Calculated properties

[PBEsol+DMFT] TiB (Pnma): maximum dynamically screened moment of a d shell in the paramagnetic state = 0.117 μ_B, largest instantaneous d-electron local moment = 1.576 μ_B, quasiparticle mass renormalisation = 1.145
[r2SCAN+SOC] orthorhombic TiTaSi4 (F222): DOS within ~0.2 eV of EF = 0.247 states/eV per atom
[rev-vdW-DF2] monoclinic BSF (P21/m): calculated band-gap energy = 3.04 eV
[PET-OMat-S (machine-learned potential)] tetragonal CaLa2Zn (P4/mmm), -1.6% equibiaxial strain in (100): lowest Γ-point phonon frequency excluding acoustic modes (imaginary reported as negative) = 72.60 1/cm
[GGA-PBEsol] trigonal AcScSeO6 (P312): me* = 0.56 m0
[TASK] monoclinic Zr3S3SeTe2 (Cm): calculated direct gap Eg,dir = 1.003 eV
[GGA-PBEsol] tetragonal zircon BiVO4 (I41/amd), -0.8% equibiaxial strain in (001): low-frequency dielectric constant = 35.0 [observed: unstrained BiVO4 (C2/c): static permittivity = 68 (polycrystal, microwave measurement at 5 GHz)]
[r2SCAN+SOC] monoclinic La2AgAuIn2Ga4 (C2), -0.8% equibiaxial strain in (001): DOS within ~0.2 eV of EF = 0.292 states/eV per atom
[HSE06+D3(BJ)] Lu2PbI2 (R-3m): calculated direct gap Eg,dir = 1.054 eV
[HSE06] rhombohedral SbInS3 (R3c): E_form = -0.39 eV atom⁻¹
[r2SCAN+D3(BJ)] trigonal ordered In0.25Ga0.75Se0.875S0.125 (P3m1), -0.5% equibiaxial strain in (0001): calculated direct gap Eg,dir = 1.311 eV
[GGA-PBEsol] θ-Al2Cu (I4/mcm): E_form = -0.18 eV atom⁻¹ [observed: formation enthalpy = -9.75 kcal/mol (298 K)]
[AM05] hexagonal Zr3PdAl3Ge2 (P-62m): atomic volume = 17.1 Å^3/atom
[r2SCAN+rVV10] trigonal HfTa2S4Se2 (P-3m1): atomic volume = 21.3 Å^3/atom
[r2SCAN+rVV10] monoclinic HfSnS4 (C2/c) (remark: without LO-TO splitting): highest phonon wavenumber at q = 0 (without LO–TO splitting) = 334 1/cm
[TPSSh] LiNbO3-type ZnTiO3: calculated direct gap Eg,dir = 4.004 eV [observed: ZnTiO3 (R-3): band gap = 3.1 eV]
[r²SCAN] Zr2Co (I4/mmm): magnetization M = 0.49 μB/atom
[r²SCAN] tetragonal Ca3PIBr2 (P4/mmm): D_calc = 3.404 g/cm^3, mean NN distance = 2.931 angstrom, lattice parameter along the a axis = 6.054 angstrom, lattice constant c = 5.830 angstrom, average distance from the P site to its 6 nearest neighbors = 2.990 angstrom
[PET-MAD-S 1.6 (machine-learned potential)] orthorhombic Ta5Pt (Cmmm): atomic volume = 17.4 Å^3/atom
[GGA-PBEsol] orthorhombic Ti2CuB2 (Cmmm): calculated band-gap energy = 0.00 eV
[GGA-PBEsol] Si3C (P3m1), at 5 GPa: atomic volume = 13.7 Å^3/atom
[SevenNet-0 (machine-learned potential)] tetragonal KSnO3 (P4mm): E_form = -1.29 eV atom⁻¹
[r²SCAN] orthorhombic InAl5PAs5 (Pmm2) (remark: without LO-TO splitting): highest phonon wavenumber at q = 0 (without LO–TO splitting) = 418 1/cm
[PET-OMat-S (machine-learned potential)] hexagonal SrPdAg4 (P-6m2): E_form = -0.29 eV atom⁻¹
[HSE06] chalcopyrite LiInSe2 (I-42d): calculated direct gap Eg,dir = 2.585 eV [observed: LiInSe2 (Pna21): band gap = 2.86 eV]
[HSE06+D3] monoclinic C2HgN2S2 (C2/m), under 1 GPa: longest center-to-vertex distance in the Hg coordination polyhedron = 2.708 angstrom, volumetric change = -7.275 %
[r²SCAN] Pd2Au (Immm): EPC constant λ = 0.279, electron mean free path at 300 K = 14.47 nm
[GGA-PBEsol] Ag2Pd3Zn (P4/mmm): lowest Γ-point phonon frequency excluding acoustic modes (imaginary reported as negative) = 79.24 1/cm, phonon-limited in-plane resistivity ρab at 300 K = 2.558 μΩ-cm, phonon-limited electrical resistivity ρc at 300 K = 2.893 μΩ-cm, EPC constant λ = 0.106, electron mean free path at 300 K = 45.10 nm
[MACE-MPA-0 (machine-learned potential)] rhombohedral Ga3Al2P2Bi3 (R3m): atomic volume = 27.2 Å^3/atom
[HSE06] trigonal SrMgAu2Ge2 (P-3m1): calculated band-gap energy = 0.00 eV
[MACE-MPA-0 (machine-learned potential)] hexagonal MoCoP (P-62m) (remark: without LO-TO splitting): highest phonon wavenumber at q = 0 (without LO–TO splitting) = 388 1/cm
[GGA-PBEsol] NiAs-type MgTe (P63/mmc): atomic volume = 25.8 Å^3/atom [observed: MgTe (P63mc): volume = 33.00 Å³/atom (diffraction)]